compound  symmetry  case  method  remark  computed smallest direct gap [eV]  measured
Be4TeO7  F-43m, cubic  pressurized to 12 GPa  PBE0@PBE  -  4.507  -
yttrium gallium aluminum oxide (YGa2AlO6)  Cm, monoclinic  constrained to the InGa2AlO6 lattice  DFT-PBE  -  3.320  -
indium gallium aluminum oxide (InGa2AlO6)  Cm, monoclinic  -  PBE+D4  -  1.708  -
Mg2Zn2S3Se  P3m1, trigonal  -  HSE06@PBE  -  2.766  -
WMoS2Se2  Cm, monoclinic  ε_biax = +1% in the (100) plane, all other strains zero  PBE0@PBE  -  2.219  WMoS2Se2 (alloy, P63/mmc): optical gap = 1.74 eV (nanostructure, UV-Vis absorbance)
SnTiS2Se2  P3m1, trigonal  -  rVV10  doubtful: the gap is so narrow that the bands may be crossed or inverted  0.307  -
wurtzite BAs  P63mc, hexagonal  -  DFT-PBE  -  2.051  BAs (F-43m): smallest direct gap = 4.12 eV (298 K, ellipsometry)
HfZr3O8  P-42m  -3% biaxial strain in the (110) plane  GW (G₀W₀@PBEsol)  -  5.705  -
ordered MoS0.5Se1.5  P3m1, trigonal  -  HSE06@PBE  -  1.723  -
ZrSSe  P3m1  -  DFT-HSE06  -  2.003  -
zinc-blende InP  F-43m  +1% biaxial strain in the (001) plane  PBE+D3  -  0.515  unstrained InP (sphalerite, F-43m): band gap = 1.35 eV (at Γ)
indium gallium aluminum oxide (InGaAl2O6)  Cm, monoclinic  +1% uniaxial deformation along [100]  DFT-PBE  -  2.246  -